{"formula": "gallium indium arsenide (GaInAs₂)", "sg": "C2/m, #12", "xc": "PET-OMAD-S (machine-learned potential)", "cell volume per atom [A^3/atom]": 20.6}
{"formula": "gallium aluminum antimonide (Ga₅AlSb₆)", "sg": "C222, #21", "xc": "PET-MAD-S 1.6 (machine-learned potential)", "cell volume per atom [A^3/atom]": 29.0}
{"formula": "Hg₃Se₂Te", "sg": "P3m1, #156", "xc": "Stillinger-Weber (force field)", "cell volume per atom [A^3/atom]": 29.9}
{"formula": "NaMnBi intermetallic", "sg": "P4/nmm, #129", "xc": "r²SCAN", "cell volume per atom [A^3/atom]": 26.2}
{"formula": "BiYO₂Te", "sg": "I4mm, #107", "xc": "PBE+D3(BJ)", "cell volume per atom [A^3/atom]": 19.4}
{"formula": "Y₂Se₂Te", "sg": "I4̄m2, #119", "xc": "SevenNet-0 (machine-learned potential)", "cell volume per atom [A^3/atom]": 34.6}
{"formula": "GaAl₃P₃As", "sg": "R3m, #160", "case": "+2% uniaxial strain parallel to [0001]", "xc": "MACE-MPA-0+D3(BJ) (machine-learned potential)", "cell volume per atom [A^3/atom]": 21.0}
{"formula": "Pt", "xc": "GGA-PBE", "cell volume per atom [A^3/atom]": 15.6, "expt.": "volume = 15.08 Å³/atom (diffraction)"}
{"formula": "TaMo₂Cu₂Al₆ intermetallic", "sg": "Cm, #8", "case": "under biaxial strain of -0.8% in the (001) plane", "xc": "GGA-PBE", "cell volume per atom [A^3/atom]": 14.9}
{"formula": "tantalum niobium oxide (TaNbO₅)", "sg": "P2/m, #10", "case": "under biaxial strain of -1.5% in the (001) plane", "xc": "GGA-PBEsol", "cell volume per atom [A^3/atom]": 13.6}
{"formula": "W2MoO9", "sg": "Cmmm", "case": "-1% biaxial strain in the (001) plane", "xc": "GGA-PBE", "cell volume per atom [A^3/atom]": 15.1}
{"formula": "Zn₂As₂O₇", "sg": "C2/m, #12", "xc": "GGA-PBE", "cell volume per atom [A^3/atom]": 12.5, "expt.": "Zn2As2O7 (C2/c): volume = 12.13 Å³/atom (240 K, diffraction)"}
{"formula": "GeSn3O8", "sg": "Cmmm", "xc": "GGA-PBEsol", "cell volume per atom [A^3/atom]": 11.5}
{"formula": "beta-Si₃N₄", "case": "4 GPa", "xc": "GGA-PBEsol", "cell volume per atom [A^3/atom]": 10.3, "expt.": "Si3N4 (P63/m) at ambient pressure: volume = 10.39 Å³/atom (200 K, diffraction)"}
{"formula": "titanium carbide (Ti₃C₂)", "sg": "R3m, #160", "xc": "GGA-PBE", "cell volume per atom [A^3/atom]": 12.2}
{"formula": "hcp Tb", "sg": "P6₃/mmc, #194", "xc": "GGA-PBEsol", "cell volume per atom [A^3/atom]": 29.1, "expt.": "volume = 31.97 Å³/atom (diffraction)"}
{"formula": "CdHg2Zn2Te5", "sg": "Imm2", "xc": "Stillinger-Weber (force field)", "cell volume per atom [A^3/atom]": 31.5}
{"formula": "mercury zinc telluride (HgZn₇Te₈)", "sg": "Pm, #6", "case": "under biaxial strain of +1.5% in the (010) plane", "xc": "Stillinger-Weber (force field)", "cell volume per atom [A^3/atom]": 29.4}
{"formula": "W2GeSi3", "sg": "Imma", "case": "at 3 GPa", "xc": "GGA-PBE", "cell volume per atom [A^3/atom]": 13.9}
{"formula": "scandium indium gallium oxide (ScIn₂GaO₆)", "sg": "R3, #146", "xc": "LDA", "cell volume per atom [A^3/atom]": 11.4}
{"formula": "gray antimony (Sb)", "case": "under biaxial strain of +2% in the (0001) plane", "xc": "GGA-PBEsol", "cell volume per atom [A^3/atom]": 30.4, "expt.": "unstrained Sb (R-3m): volume = 29.99 Å³/atom (78 K, diffraction)"}
{"formula": "tin magnesium oxide (SnMgO₂)", "sg": "P2₁/m, #11", "xc": "GGA-PBEsol", "cell volume per atom [A^3/atom]": 16.0}
{"formula": "magnesium zinc oxide (MgZn₃O₄)", "sg": "P3m1, #156", "xc": "GGA-PBEsol", "cell volume per atom [A^3/atom]": 11.9}
{"formula": "InB5P6", "sg": "P-62m", "xc": "LDA", "cell volume per atom [A^3/atom]": 16.8}